First-principles data

1. NaZnSeH (space group R-3m), +0.75% biaxial strain in the (11-20) plane: r2SCAN atomic volume 18.5 A^3/atom
2. Pt2SSe2Te (space group P3m1): optB86b-vdW atomic volume 22.1 A^3/atom
3. Zr2TaGe6 (space group C222): vdW-DF3-opt1 atomic volume 17.1 A^3/atom
4. Hg3Zn2Te5 (space group I-4m2): PET-OMat-S (machine-learned potential) atomic volume 33.8 A^3/atom
5. Al2Ti5 (space group C2/m), at a pressure of 6 GPa: PBEsol atomic volume 15.4 A^3/atom
6. Nb5VN6 (space group P-62m): r2SCAN atomic volume 10.3 A^3/atom
7. ZnHg2Cd2Se5 (space group Cm), -1.5% (001) biaxial strain: r2SCAN atomic volume 27.4 A^3/atom
8. InNaSe2 (space group R3m): r2SCAN atomic volume 24.5 A^3/atom; vs observed: InNaSe2 (R-3m): volume = 23.79 Å³/atom (diffraction)
9. Ga2SeTe2 (space group Imm2), at 2 GPa: r2SCAN atomic volume 28.4 A^3/atom
10. Na2RbSbO4 (space group I-42m): SevenNet-0+D3(BJ) (machine-learned potential) atomic volume 17.2 A^3/atom
11. NaH3N3C3O3Cl (space group R3m): OFR2 atomic volume 13.1 A^3/atom
12. LiNO3 (space group R-3c): r2SCAN atomic volume 9.4 A^3/atom
13. Lu4Se3O4 (space group Amm2): PBEsol atomic volume 16.7 A^3/atom
14. NaSrCdBi (space group F-43m): HSEsol atomic volume 30.1 A^3/atom
15. WNb3B4 (space group Cm): r2SCAN atomic volume 11.1 A^3/atom
16. NiAs-type AlAs: r2SCAN-L atomic volume 18.1 A^3/atom; vs observed: AlAs (F-43m): volume = 22.67 Å³/atom (diffraction)